Calculated properties

tetragonal Fe2B [I4/mcm] | DFT-r2SCAN | near-Fermi-level density of states (DOS, window half-width ≈ 0.2 eV) 0.464 states/eV per atom | spin polarisation near the Fermi level -52.81 % | highest spin moment of any atom 2.499 μ_B [measured: ordered moment = 1.9 μB (tetragonal CuAl2-type, for Fe)]
MgYPt2Al2 [P-3m1] | DFT (LDA) | near-Fermi-level density of states (DOS, window half-width ≈ 0.2 eV) 0.481 states/eV per atom
tetragonal SrAg5Cd [I-4m2, no. 119] | DFT-PBEsol | near-Fermi-level density of states (DOS, window half-width ≈ 0.2 eV) 0.412 states/eV per atom | isotropic shear modulus μ (Hill approximation) 23.73 GPa | VRH-averaged elastic modulus E 64.63 GPa | stiffness matrix element C11 106.0 GPa | stiffness matrix element C12 75.10 GPa | stiffness matrix element C13 49.98 GPa
tetragonal Ba2Pb2As2O [I4/mmm, no. 139] | DFT (LDA) | near-Fermi-level density of states (DOS, window half-width ≈ 0.2 eV) 0.149 states/eV per atom